Calculated properties

At the HSE06@PBE level, InAlO3 (space group R-3c) shows a calculated direct gap Eg,dir of 3.790 eV.

At the rSCAN level, ZnHgSSe (space group P3m1) (at 1.5 GPa) shows a calculated band gap of 0.77 eV.

According to PET-OMat-S (machine-learned potential), Hg₂SeTe (space group P3m1) (remark: without LO-TO splitting) has a top zone-centre optical mode of 146 cm⁻¹.

At the PBEsol level, BiVTe4 (space group P2/m) (-3.6% biaxial strain in the (001) plane) shows an a-axis lattice constant of 5.767 Å, a unit-cell parameter b of 3.649 Å, a c-axis lattice parameter of 7.815 Å, a density of 7.822 g/cm³, a ⟨dNN⟩ of 2.730 Å and a shortest Te–X distance (X in the first shell) of 2.650 Å.

According to PBEsol, NbVO₄ (space group P2₁) has an enthalpy of formation of -2.56 eV per atom.

At the PET-OMat-S (machine-learned potential) level, BiV₂LaO₆ (space group R32) shows a volume of 12.5 Å³ per atom.

At the PBE level, ZrSiC₂ (space group P3m1) (remark: doubtful) shows an average electron effective mass of 0.52 m_e.

At the LDA level, In3GaSe4 (space group I-42m) (on the lattice of In3GaTe4) shows a lowest optical phonon frequency at Γ (imaginary shown as negative) of -40.42 cm⁻¹.

According to TPSS, ZrTi2NbN4 (space group Cmmm) has a calculated band gap of 0.00 eV.

According to PET-OMAD-S (machine-learned potential), GaSb (gallium antimonide) (+3% [111] uniaxial strain, lateral dimensions fixed) has a lowest optical phonon frequency at Γ (imaginary shown as negative) of 201.8 cm⁻¹.

At the HSE06@PBE level, Hf₂SiGeO₈ (space group Pmmm) shows a calculated band gap of 3.49 eV.

Experiment gives Au2Bi (Fd-3m) at ambient pressure a volume of 20.87 Å³/atom (diffraction). At the PBE level, Au2Bi (space group Fd-3m) (at 1 GPa) shows a volume of 21.8 Å³ per atom.

At the HSE06 level, CuAgCl₂ (space group P3m1) (+3.6% biaxial (0001) strain at constant perpendicular cell length) shows a calculated direct gap Eg,dir of 2.071 eV.

According to PBEsol, α-lithium metaborate (-0.5% (001) biaxial strain) has an average electron effective mass of 0.62 m_e.

According to PBE0@PBE, Mg3PSb (space group P3m1) (at 6 GPa) has a calculated band gap of 1.76 eV.

Experiment gives InSb (zincblende, F-43m) a shear modulus of 24.2 GPa (isotropic polycrystal average) and a Young's modulus of 61.9 GPa (isotropic polycrystal average). At the MACE-MPA-0 (machine-learned potential) level, wurtzite InSb (space group P63mc) shows a G_VRH of 17.87 GPa, a Hill Young's modulus EH of 46.58 GPa, an elastic modulus C11 of 63.93 GPa, an elastic modulus C12 of 32.97 GPa, an elastic modulus C13 of 21.78 GPa and an elastic modulus C33 of 75.07 GPa.